{"formula": "Li3N", "sg": "P6/mmm", "case": "-1.2% biaxial strain in the (0001) plane", "xc": "GW (G0W0@PBE)", "calculated band-gap energy [eV]": 1.8, "expt.": "unstrained Li3N (P6/mmm): band gap 2.2 eV (300 K)"}
{"formula": "Ag2CdSiS2Se2", "sg": "C2", "case": "-0.8% uniaxial strain along [010]", "xc": "r²SCAN+D3(BJ)", "calculated band-gap energy [eV]": 1.1}
{"formula": "C8H8ClNO6", "sg": "P-1", "case": "at p = 2 GPa", "xc": "HSE06+D3", "calculated band-gap energy [eV]": 3.5}
{"formula": "Ba2NiAg3Si2", "sg": "P3m1", "case": "at 4 GPa", "xc": "HSE06", "calculated band-gap energy [eV]": 0.0}
{"formula": "EuCo4Sb3", "sg": "P4/mmm", "xc": "MS-PBEl", "calculated band-gap energy [eV]": 0.0}
{"formula": "Ca3Ag2Sn2As4", "sg": "P-3m1", "case": "biaxially strained by -0.5% in the (0001) plane", "xc": "HSE06", "calculated band-gap energy [eV]": 0.0}
{"formula": "Pb4H8N2S2", "sg": "C2/c", "case": "in the Sn4H8N2S2 lattice", "xc": "PBE0", "calculated band-gap energy [eV]": 3.0}
{"formula": "Fe3Pb", "sg": "P63/mmc", "xc": "r²SCAN", "calculated band-gap energy [eV]": 0.0}
{"formula": "delafossite ScCuO2", "sg": "R-3m", "case": "biaxially strained by +1.5% in the (0001) plane", "xc": "HSE06", "calculated band-gap energy [eV]": 3.7, "expt.": "unstrained ScCuO2 (3-layer polytype, R-3m): optical gap 3.88 eV (powder, UV-vis absorption spectra)"}
{"formula": "WSe2 (tungsten(IV) selenide)", "sg": "Pmn21", "case": "at p = 8 GPa", "xc": "rev-vdW-DF2", "calculated band-gap energy [eV]": 0.0, "expt.": "WSe2 (P63/mmc): band gap 1.2 eV (n-type)"}
{"formula": "MgCuZn2Se4", "sg": "I-42m", "case": "-1% uniaxial strain along [100]", "xc": "AM05", "calculated band-gap energy [eV]": 0.0}
{"formula": "ScInTe3", "sg": "Cmc21", "xc": "r²SCAN+rVV10", "calculated band-gap energy [eV]": 0.7}
{"formula": "NaMnPO5", "sg": "P-1", "xc": "HSE06", "calculated band-gap energy [eV]": 2.4}
{"formula": "Li2BaCrO4", "sg": "I-42m", "case": "spins up-up-down-down", "xc": "r²SCAN", "calculated band-gap energy [eV]": 1.8}
{"formula": "H5AsCl2", "sg": "Imm2", "xc": "DD-PBE0", "calculated band-gap energy [eV]": 7.8}
{"formula": "Ag4Ge2S4TeSe", "sg": "Cm", "case": "biaxially strained by +1% in the (001) plane", "xc": "HSE06", "calculated band-gap energy [eV]": 1.4}
{"formula": "Ag2HfSO6", "sg": "Fm-3m", "xc": "QSGW", "calculated band-gap energy [eV]": 4.3}
{"formula": "Li3AgSc4Se8", "sg": "P-3m1", "xc": "HSE12s", "calculated band-gap energy [eV]": 1.7}
{"formula": "Ag3P11", "sg": "Cm", "case": "biaxially strained by +1% in the (100) plane", "xc": "HSE06", "calculated band-gap energy [eV]": 1.5}
{"formula": "RaAg2SiS4", "sg": "I222", "xc": "r²SCAN", "calculated band-gap energy [eV]": 1.4}
{"formula": "BaCdNH", "sg": "P63mc", "xc": "LDA", "calculated band-gap energy [eV]": 1.1}
{"formula": "Y4SnSiS2", "sg": "I-4m2", "xc": "HSE06", "calculated band-gap energy [eV]": 0.0}
{"formula": "ordered Al0.25In0.75Se", "sg": "P1", "case": "P1 atomic arrangement with 50% mixed pairs", "xc": "r²SCAN0", "calculated band-gap energy [eV]": 2.5}
{"formula": "SrAuGe2", "sg": "Cmcm", "case": "+1% biaxial strain in the (001) plane", "xc": "r²SCAN", "calculated band-gap energy [eV]": 0.0}
{"formula": "TiAl2Pt", "sg": "P4/mmm", "xc": "PBEsol", "calculated band-gap energy [eV]": 0.0}
{"formula": "RuMo4Ni", "sg": "P3m1", "case": "at 7.5 GPa", "xc": "PBEsol", "calculated band-gap energy [eV]": 0.0}
{"formula": "Sb4MnSe8", "sg": "R-3m", "case": "on the lattice of Ti4MnSe8", "xc": "PBEsol+DMFT", "calculated band-gap energy [eV]": 0.0}
{"formula": "ordered Hf0.75Zr0.25O2", "sg": "Amm2", "case": "(001) plane strained biaxially by +3%, remaining dimensions unchanged", "xc": "GW (G0W0@HSE06)", "calculated band-gap energy [eV]": 6.1}
{"formula": "HfZr4C4N", "sg": "I4/mmm", "xc": "PBEsol", "calculated band-gap energy [eV]": 0.0}
{"formula": "cubic Laves phase ScNi2", "case": "uniaxial strain ∥ [001]: +2%", "xc": "r²SCAN-L", "calculated band-gap energy [eV]": 0.0}
{"formula": "Mn4Pt5", "sg": "I4/mmm", "xc": "HSE03", "remark": "not the ground state", "calculated band-gap energy [eV]": 0.0}
{"formula": "C5H4Br2OS2", "sg": "C2/c", "xc": "DD-r²SCANH+SOC", "calculated band-gap energy [eV]": 4.7}